Computed values

Within rev-vdW-DF2, NbMo2Al in Ama2 (on the lattice of WMo2Al) is found to have a density of states within about 0.2 eV of the Fermi level of 0.679 states/eV per atom.
Within DFT-LDA, B20-type manganese monogermanide (under 15 GPa pressure) is found to have a density of states within about 0.2 eV of the Fermi level of 0.617 states/eV per atom, a spin polarisation near the Fermi level of 9.16 % and a largest spin moment on one atom of 2.076 μB. In experiments on MnGe (B20 cubic, P213) at ambient pressure, the ordered moment is 1.83 μB (for Mn, 10 K, neutron powder diffraction).
Within r²SCAN+SOC, Fr2WOCl5 in I4mm (under 2 GPa pressure) is found to have a density of states within about 0.2 eV of the Fermi level of 0.462 states/eV per atom.
Sr4Cu2N in I4/mmm was studied in r²SCAN, where its density of states within about 0.2 eV of the Fermi level equals 0.503 states/eV per atom.
Within HSE, CaPdAgGa in R3m (with the lattice vectors of CaPdCuGa) is found to have a density of states within about 0.2 eV of the Fermi level of 0.399 states/eV per atom and a mean Fermi velocity of 8.460 10⁵ m/s.
ZrTi2AlB in P4/mmm was studied in GGA-PBEsol, where its density of states within about 0.2 eV of the Fermi level equals 0.620 states/eV per atom, its shear modulus (Hill average) equals 95.20 GPa, its Young's modulus (Hill average) equals 230.1 GPa, its elastic constant C11 equals 302.4 GPa, its elastic constant C12 equals 51.75 GPa and its elastic constant C13 equals 39.14 GPa.
Within r²SCAN-L, TaCoGe in P4/nmm (ε = +1.5% along [001], all other strain components zero) is found to have a density of states within about 0.2 eV of the Fermi level of 0.428 states/eV per atom.
Within HSE, SrIrNiP2 in I-4m2 is found to have a density of states within about 0.2 eV of the Fermi level of 0.449 states/eV per atom, an elastic constant C11 of 186.8 GPa, an elastic constant C12 of 56.41 GPa, an elastic constant C13 of 59.59 GPa, an elastic constant C33 of 107.3 GPa and an elastic constant C44 of 26.03 GPa.
Within r²SCAN, molybdenum mononitride (MoN) in P63/mmc (biaxially strained by +1.2% in the (10-10) plane) is found to have a density of states within about 0.2 eV of the Fermi level of 0.363 states/eV per atom, an energy relative to the unstrained cell of 6.898 meV/atom and a mean in-plane stress, positive in tension of 9.057 GPa.
CoNi7 in Fm-3m was studied in AM05, where its density of states within about 0.2 eV of the Fermi level equals 1.539 states/eV per atom, its spin polarisation near the Fermi level equals -81.08 % and its largest spin moment on one atom equals 1.766 μB.
Within HSE, Ta3NbW2C3 in P3m1 is found to have a density of states within about 0.2 eV of the Fermi level of 0.275 states/eV per atom.
NbW2Si6 in C222 was studied in DFT-LDA, where its density of states within about 0.2 eV of the Fermi level equals 0.251 states/eV per atom.
TaNi2B2 in I4/mmm was studied in HSE, where its density of states within about 0.2 eV of the Fermi level equals 0.380 states/eV per atom.
Within MS-B86bl, HfTaIr4Zn2 in P4/mmm is found to have a density of states within about 0.2 eV of the Fermi level of 0.285 states/eV per atom.
Within LDA (VWN), TiAl3-type VPd3 (+2% biaxial strain in (001), no Poisson relaxation) is found to have a density of states within about 0.2 eV of the Fermi level of 0.910 states/eV per atom, a mean Fermi velocity of 2.687 10⁵ m/s, a spin polarisation near the Fermi level of 24.85 % and a largest spin moment on one atom of 0.398 μB.
TiAl2 in Cmcm was studied in HSEsol, where its density of states within about 0.2 eV of the Fermi level equals 0.501 states/eV per atom.
Within r²SCAN, CaIr2As2 in I4/mmm is found to have a density of states within about 0.2 eV of the Fermi level of 0.368 states/eV per atom.
ZrP2 in P6/mmm was studied in r²SCAN, where its density of states within about 0.2 eV of the Fermi level equals 0.525 states/eV per atom and its mean Fermi velocity equals 7.770 10⁵ m/s.
Within LDA (VWN), Nd2AuZnSi2 in P-6m2 (at 2 GPa) is found to have a density of states within about 0.2 eV of the Fermi level of 4.117 states/eV per atom, a spin polarisation near the Fermi level of 94.10 % and a largest spin moment on one atom of 3.286 μB.
Within DFT-LDA, TiMnMo in Imma is found to have a density of states within about 0.2 eV of the Fermi level of 0.978 states/eV per atom, a spin polarisation near the Fermi level of 20.58 % and a largest spin moment on one atom of 0.852 μB.
Within MS-PBEl, Pt5AgSi in P4/mmm is found to have a density of states within about 0.2 eV of the Fermi level of 0.757 states/eV per atom.
Mg4RhPd2Au in R-3m was studied in r²SCAN, where its density of states within about 0.2 eV of the Fermi level equals 0.401 states/eV per atom.
Y3GaN in Pm-3m (under uniaxial strain of -0.8% in the [001] direction) was studied in r²SCAN, where its density of states within about 0.2 eV of the Fermi level equals 0.365 states/eV per atom, its Drude plasma energy (mean over directions) equals 3.267 eV, its Drude plasma energy (in the basal plane) equals 3.273 eV, its Drude plasma energy (along c) equals 3.254 eV, its resistivity times mean free path, ρλ (mean over directions) equals 22.33 10⁻¹⁶ Ω m² and its resistivity times mean free path, ρλ (in the basal plane) equals 22.23 10⁻¹⁶ Ω m².
Within HSE, zinc-blende cobalt mononitride (under 3 GPa pressure) is found to have a density of states within about 0.2 eV of the Fermi level of 0.584 states/eV per atom and a mean Fermi velocity of 5.917 10⁵ m/s.
B4AlSb3As2 in Imm2 was studied in WC, where its density of states within about 0.2 eV of the Fermi level equals 0.070 states/eV per atom.
Within HSE, LaWO4 in Cmmm (with the lattice vectors of ScWO4) is found to have a density of states within about 0.2 eV of the Fermi level of 0.158 states/eV per atom.
Within SCAN, MgScSe2 in R-3m is found to have a density of states within about 0.2 eV of the Fermi level of 0.522 states/eV per atom and a mean Fermi velocity of 3.854 10⁵ m/s.
Within r²SCAN+rVV10, InGeTe in R-3m (with the lattice vectors of InSnTe) is found to have a density of states within about 0.2 eV of the Fermi level of 0.070 states/eV per atom.
Ti2AlN in P63/mmc (+1% biaxial strain in the (0001) plane, other dimensions held) was studied in r²SCAN+D3(BJ), where its density of states within about 0.2 eV of the Fermi level equals 0.452 states/eV per atom, its energy relative to the unstrained cell equals 3.300 meV/atom and its mean in-plane stress, positive in tension equals 4.038 GPa.
Within GGA-PBEsol, ZrTiNi in P4/nmm is found to have a density of states within about 0.2 eV of the Fermi level of 1.092 states/eV per atom, a shear modulus (Hill average) of 47.18 GPa, a Young's modulus (Hill average) of 127.1 GPa, an elastic constant C11 of 207.3 GPa, an elastic constant C12 of 91.16 GPa and an elastic constant C13 of 118.2 GPa.
VW2B2 in P4/mbm was studied in DFT-LDA, where its density of states within about 0.2 eV of the Fermi level equals 0.484 states/eV per atom.
ZrTiAs2 in P-6m2 was studied in MS-PBEl, where its density of states within about 0.2 eV of the Fermi level equals 0.372 states/eV per atom.